- SnReS2Se2 in P3m1: r²SCAN+D3(BJ) formation energy -0.16 eV per atom
- hafnium zirconium titanium oxide HfZr2TiO8 in Amm2, at 4 GPa: GGA-PBE longest distance from Zr to its first shell of neighbours 2.071 Å, change in volume -2.436 %
- ZnGa2PbO6 in P-6m2: GGA-PBE volume 12.5 Å³ per atom
- titanium tin sulfide TiSnS4 in P-3m1, +0.8% biaxial strain in the (0001) plane: LDA (remark: without LO-TO splitting) highest zone-center phonon frequency 368 cm⁻¹
- SnGe7Se8 in Cm, +0.8% biaxial strain in the (001) plane: rVV10 volume 25.8 Å³ per atom
- Sr2GaSbO6 in P4/mmm, on the lattice of Ba2GaSbO6: GGA-PBE shear modulus (Hill average) 68.57 GPa, Young's modulus (Hill average) 166.9 GPa, elastic constant C11 210.7 GPa, elastic constant C12 56.46 GPa, elastic constant C13 54.91 GPa, elastic constant C33 144.3 GPa
- lonsdaleite (C) in P63/mmc, +2% biaxial strain in the (0001) plane: SCC-DFTB (tight binding) volume 5.9 Å³ per atom [lab value: unstrained C (P63/mmc): volume = 5.56 Å³/atom (diffraction)]
- copper cadmium tin oxide Cu2CdSnO4 in P4mm: rVV10 volume 14.5 Å³ per atom
- magnesium zinc sulfide Mg3Zn5S8 in Pm: r²SCAN volume 20.7 Å³ per atom
- cesium rubidium bromide Cs5RbBr6 in P-3m1: SevenNet-0 (machine-learned potential) formation energy -1.90 eV per atom
- hafnium zirconium oxide HfZr3O8 in Pmm2, +2.4% biaxial strain in the (100) plane: r²SCAN longest distance from Hf to its first shell of neighbours 2.069 Å, strain normal to the (100) plane -1.801 %
- double perovskite Ba2ZnMoO6, -1.5% biaxial strain in the (001) plane: GGA-PBEsol (remark: doubtful) hole mass (harmonic mean over directions) 0.750 m_e